| Compound | experiment | Method | Shear modulus [GPa] | Modulus of elasticity in tension [GPa] |
|---|---|---|---|---|
| cubic strontium titanium trioxide | shear modulus 115 GPa, Young's modulus 285 GPa | DFT-r2SCAN | 122 | 302 |